Simulation summary

Task: estimate the r2SCAN result for Ga₄Sb₂SnTe in I4̄2m, #121.
Answer: volume 29.4 Å³ per atom

Task: estimate the r2SCAN+rVV10 result for SSiTe in P2₁/c, #14.
Answer: volume 28.3 Å³ per atom

Task: estimate the r2SCAN+rVV10 result for HfSn in P2₁3, #198.
Answer: volume 22.2 Å³ per atom
Experiment gives it a volume of 21.88 Å³/atom (diffraction).

Task: estimate the r2SCAN result for a (101̄)-oriented surface of Ir₃La₆Zn in P2₁/m, #11.
Answer: surface energy 0.67 J/m²

Q: What does r2SCAN+rVV10 give for Mg₃MnTe₄ in P4̄m2, #115?
A: The shear modulus is 13 GPa and the Young's modulus is 35 GPa.

Task: estimate the r2SCAN+rVV10 result for a (0001)-oriented surface of hexagonal perovskite Ba₅Nb₄O₁₅.
Answer: semilocal electron affinity 2.05 eV and semilocal ionisation energy 5.24 eV

Task: estimate the r2SCAN result for Heusler AlFe₂Mn (no spin).
Answer: volume 10.8 Å³ per atom

Q: What does HSE06+D3 give for wurtzite-stannite Cu₂MgS₄Si?
A: The formation energy is -0.86 eV per atom.

Task: estimate the r2SCAN result for AlO₆SbSr₂ in Fm3̄m, #225.
Answer: density 5.94 g/cm³, energy above competing phases -28 meV/atom and cohesive energy 5.46 eV/atom

Task: estimate the HSEsol result for Al₃₁Bi₁₆MoSb₁₆ in P1, #1 (remark: the magnetic order is undecided).
Answer: magnetic moment 0.05 μB per atom

Q: What does r2SCAN give for O₁₄SnTi₃Y₄ in R3̄m, #166?
A: The electronic permittivity by r2SCAN is 4.96.

Q: What does r2SCAN+rVV10 give for ordered SbTe₀.₅S₂.₅ in P2₁/m, #11?
A: The bulk modulus is 16 GPa.

Task: estimate the HSE06 result for AgAl₂CuO₄ in P6̄m2, #187.
Answer: computed least direct gap 3.38 eV and computed band gap with spin-orbit coupling 2.34 eV

Q: What does HSE06 give for ordered CdTe₀.₈Se₀.₂ in P3m1, #156?
A: The computed least direct gap is 1.17 eV.
Experiment gives CdTe0.8Se0.2 (alloy, F-43m) a band gap of 1.43 eV (photoluminescence).

Q: What does PBEsol give for C₂Cr₂V in Cmcm, #63?
A: The formation energy is -0.28 eV per atom.

Task: estimate the r2SCAN+rVV10 result for CHf₂S MAX phase in P6₃/mmc, #194.
Answer: shear modulus 136 GPa and Young's modulus 328 GPa

Q: What does r2SCAN give for Dy₈In₄Si₇ in Amm2, #38 (no spin) (remark: 4f levels left out)?
A: The computed band gap is 0.00 eV.

Task: estimate the r2SCAN+rVV10 result for Cl₈Mg₃Tl₂ in R3̄m, #166.
Answer: shear modulus 11 GPa and Young's modulus 29 GPa

Q: What does r2SCAN give for Sr3CaRu2O9 in P21/c?
A: The largest atomic moment is 1.44 μB, the magnetisation is 0.00 T and the lead of parallel spins over the best other order is -93 meV per magnetic atom.
In the lab, it shows an ordered moment of 1.77 μB (for Ru, 1.5 K, neutron powder diffraction).

Q: What does r2SCAN give for a (011)-oriented surface of Ba₂Cu₂Mg in Immm, #71 (another cut)?
A: The work function is 2.74 eV.

Task: estimate the r2SCAN result for a (110)-oriented surface of O₇Ta₂Zn₂ in C2/m, #12 (remark: perhaps lowered by a distortion).
Answer: surface energy 0.80 J/m²

Q: What does r2SCAN+rVV10 give for a (010)-oriented surface of Cs₂Sb₃Te₆ in C2/m, #12?
A: The ionization energy is 4.29 eV.

Q: What does r2SCAN+rVV10 give for Ba2P2S6 in P21/c?
A: The bulk modulus is 29 GPa.

Task: estimate the r2SCAN+U result for FeMoO₇V in P1̄, #2.
Answer: energy of a vacancy of O in a face 2.87 eV

Task: estimate the r2SCAN+rVV10 result for Zn2Si2As3P in C2.
Answer: formation energy -0.30 eV per atom

Q: What does r2SCAN give for LaNi2In in Pmma?
A: The volume is 19.3 Å³ per atom.

Q: What does r2SCAN give for a (110)-oriented surface of A15 Mo₃Si in Pm3̄n, #223?
A: The surface energy is 2.77 J/m².

Task: estimate the r2SCAN+rVV10 result for IrNi₂Sc₃ in P3̄m1, #164.
Answer: largest atomic moment 0.36 μB, magnetisation 0.02 T and size of the spin polarisation at Fermi level 7 %

Task: estimate the r2SCAN result for a (100)-oriented surface of Cu15Si4-type Ge₄Li₁₅.
Answer: surface energy 0.75 J/m²

Task: estimate the r2SCAN+U result for the (01-12) surface of Na2BaMnV2O8 in P-3.
Answer: surface energy 0.64 J/m²

Q: What does r2SCAN give for Al₂Fe₃Si₃ in P1̄, #2?
A: The computed least direct gap is 0.43 eV.
Experimentally, it has a band gap of 0.18 eV (polycrystal, Arrhenius plot of resistivity).

Q: What does r2SCAN+rVV10 give for NbS₃-HP?
A: The density is 4.16 g/cm³, the energy above competing phases is -37 meV/atom, the cohesive energy is 4.97 eV/atom and the states at Fermi level is 0.11 per eV per atom.
Experiment gives NbS3 (distorted ZrSe3 type, P-1) a density of 4.143 g/cm³.